Simulation summary

At the r2SCAN level, MnPt6Zn in P4/mmm shows a V/N of 15 Å³ per atom.

According to PBEsol, Ga2Al2N3P in R3m (+0.5% biaxial strain in the (0001) plane) has a V/N of 13 Å³ per atom.

At the PBEsol level, Sr2Pd3ZnGa4 in P-4m2 shows a V/N of 20 Å³ per atom.

According to MACE-MPA-0 (machine-learned potential), Ta3Ni4Cu in Pmmm has a V/N of 14 Å³ per atom.

At the rigid-ion Morse (force field) level, tetragonal SrTiO3 ((110) in-plane biaxial strain of +1.5%) (remark: doubtful) shows a V/N of 12 Å³ per atom. Experimentally, unstrained SrTiO3 (I4/mcm) has a volume of 11.84 Å³/atom (diffraction).

According to r2SCAN, TiAl2 in Cmmm (at 3 GPa) has a V/N of 15 Å³ per atom. As measured, TiAl2 (Cmmm) at ambient pressure has a volume of 16.09 Å³/atom (diffraction).

According to r2SCAN, ScNiC2 in P4/nmm has a V/N of 10 Å³ per atom.

At the r2SCAN level, Pd8Ga2Bi in C2/m shows a V/N of 16 Å³ per atom.

According to r2SCAN, V4CrMo in Cmmm has a V/N of 13 Å³ per atom.

At the r2SCAN level, Ag2O in P42/mnm shows a V/N of 16 Å³ per atom. Measurements on Ag2O (Pn-3m) find a volume of 17.98 Å³/atom (diffraction).

At the PET-MAD-S 1.6+D3(BJ) (machine-learned potential) level, crystalline borazine (BNH2) (external pressure of 2 GPa) shows a V/N of 8 Å³ per atom. Experimentally, BNH2 (P43212) at ambient pressure has a volume of 10.14 Å³/atom (diffraction).

According to r2SCAN, NiAu2In2 in P-3m1 has a V/N of 19 Å³ per atom.